Computed values

| Crystal | Space group | Case | Theory | Remark | Result | experiment |
|---|---|---|---|---|---|---|
| Cr3SnO8 (chromium tin oxide) | Pmmm, #47 | - | PET-OMat-S (machine-learned potential) | without LO-TO splitting | highest optical phonon frequency at Γ 774 cm⁻¹ | - |
| Mn4Te3Se | Pm-3m, #221 | - | SevenNet-l3i5 (machine-learned potential) | not the ground state | bulk modulus 36 GPa | - |
| AgAlCl4 | P-42c | - | PET-OMat-S (machine-learned potential) | without LO-TO splitting | highest optical phonon frequency at Γ 488 cm⁻¹ | - |
| BaPbZr2O6 (barium lead zirconium oxide) | P4/mmm, #123 | ε_biax = -1% in the (001) plane | LDA | - | E_strained − E_unstrained 3.670 meV/atom; half-trace of the in-plane stress tensor (compression negative) -4.284 GPa | - |
| W2MoGe2Si4 | Cm, #8 | - | MACE-MPA-0 (machine-learned potential) | - | GH 167.6 GPa; modulus of elasticity (Hill average) 408.0 GPa | - |
| Zr2Nb3N5 (zirconium niobium nitride) | I4/mmm, #139 | - | GGA-PBEsol | - | volume per atom 11.0 Å³/atom | - |
| LiBSiS4 | I-4 | - | r²SCAN | - | harmonic mean of the directional hole effective masses 0.609 m₀ | - |
| TaNbRu2 | P4/mmm | - | revPBE | - | electronic DOS in a window of about ±0.2 eV centered on the Fermi energy 0.893 states/eV per atom; average Fermi velocity 3.904 10⁵ m/s | - |
| LaLuAl2O6 (lanthanum lutetium aluminum oxide) | I-42m, #121 | - | GGA-PBE | - | harmonic mean of the directional hole effective masses 1.113 m₀ | - |
| SrRuO3 (strontium ruthenium oxide) | Cmcm, #63 | - | GGA-PBE | doubtful: it includes the strain energy of another functional's geometry | heat of formation -1.72 eV atom⁻¹ | - |
| GaAlO3 | R3 | +3% biaxial strain in the (0001) plane, other dimensions held | PBE+D3 | - | computed Eg 3.23 eV | GaAlO3 (alloy, R-3c): band gap 6.45 eV (film, XPS energy-loss onset) |
| Ni-Zn-Ga compound NiZnGa4 | C2/m, #12 | ε_biax = -2.25% in the (001) plane | LDA | - | electronic DOS in a window of about ±0.2 eV centered on the Fermi energy 0.320 states/eV per atom | - |